Computed values

| Crystal | Symmetry | System | Theory | Remark | Result | lab value |
|---|---|---|---|---|---|---|
| BaScAuS3 (010) surface | P21/m, no. 11 | 5.9-Å-thick slab | PBEsol | - | electron affinity 3.53 eV | - |
| Pb4MgSeS4 | I4/m, no. 87 | - | r²SCAN | - | formation energy -0.83 eV per atom | - |
| In3AsS3 (010) surface | Cm, no. 8 | 4.0-Å-thick slab | HSE03 | - | theoretical smallest direct gap 2.149 eV | - |
| In3Ga4As2Sb5 | P1, no. 1 | neutral Sb vacancy (site 3 of 5), relative to the pure elements, supercell of 28 atoms | WC | doubtful: it includes the strain energy of another functional's geometry | formation energy 2.60 eV | - |
| rocksalt calcium telluride | Fm-3m, no. 225 | - | GAM | - | bulk modulus 33 GPa | bulk modulus = 41.8 GPa (high-pressure X-ray diffraction) |
| anatase titanium dioxide | I41/amd, no. 141 | K-for-Ti substitution, 1-in-10 replacement | OFR2 | - | net spin moment of the cell 3 μB; largest spin moment on one atom 0.609 μB | - |
| Sr2FeRuO6 | Fm-3m, no. 225 | - | LDA+SOC | - | magnetic moment 0.58 μB per atom | - |
| HPN2 (100) surface | P212121, no. 19 | 9.3-Å-thick slab | LDA | - | theoretical smallest direct gap 2.363 eV | - |
| Sc5Ru | P-1, no. 2 | - | HISS | - | volume 22.5 Å³ per atom | - |
| Ba2CaRuO6 (110) surface | Fm-3m, no. 225 | 5.9-Å-thick slab | r²SCAN | not the ground state | electron affinity 3.53 eV | - |
| CoNi2Cu | P4/mmm, no. 123 | neutral Co vacancy, relative to the pure elements, supercell of 32 atoms | SOGGA | doubtful: it includes the strain energy of another functional's geometry | formation energy 2.26 eV | - |
| Zr3TaSe8 | - | P-for-Se substitution (site 4 of 4) in a sheet, P doping level: 4.17% | LDA | - | density of states within about 0.4 eV of the Fermi level 0.317 states/eV per atom | - |
| RbTl2NbSe4 | I-42m, no. 121 | - | RS-DDH | - | theoretical band gap 2.89 eV | - |
| Ga3Al3N2P4 | Pm | neutral Al vacancy (site 1 of 3), 24-atom cell | r²SCAN | doubtful: the moment doesn't fit the electron count, so bands are partly filled on this k-mesh | net spin moment of the cell 1.89 μB; largest spin moment on one atom 0.235 μB | - |
| Ag2SiTeSe2 | Imm2 | - | HSEsol | - | theoretical band gap 0.91 eV | - |
| Nb2Mn2FeAl | Cmcm, no. 63 | - | PBEsol | - | bulk modulus 217 GPa | - |
| Ti5Se4 | I4/m, no. 87 | In-for-Ti substitution (12-fold site), 1-in-15 replacement | r²SCAN | - | substitution energy 2.02 eV | - |
| Ti5Co3Al2 (101) surface | P4/mmm, no. 123 | 11.3-Å-thick slab | r²SCAN | doubtful: two programs disagree under PBEsol | magnetic moment 0.36 μB per atom | - |
| Cd3Se2Te | Imm2, no. 44 | P-for-Se substitution, 1-in-10 replacement | HSE06 | doubtful: it includes the strain energy of another functional's geometry | substitution energy 2.57 eV | - |
| Cu3Au-type NbIr3 | - | Mg-for-Ir substitution, Mg doping level: 8.33% | PBEsol | - | density of states within about 0.4 eV of the Fermi level 0.478 states/eV per atom | - |
| La2Pd2SiAs (11-20) surface | P-6m2, no. 187 | 10.7-Å-thick slab | r²SCAN | - | density of states within about 0.2 eV of the Fermi level 0.611 states/eV per atom | - |
| Au6CuAl2 (001) surface | Fmmm, no. 69 | 12.4-Å-thick slab | r²SCAN+SOC | doubtful: it includes the strain energy of another functional's geometry | surface energy 1.12 J/m² | - |
| Ba2N | R-3m | (11-20) surface, 3.9 Å film | LDA | - | work function 1.98 eV | - |
| ordered In0.6Al0.3Ga0.1P0.2As0.8 | C2, no. 5 | - | r²SCAN | - | electron effective mass 0.07 electron masses | - |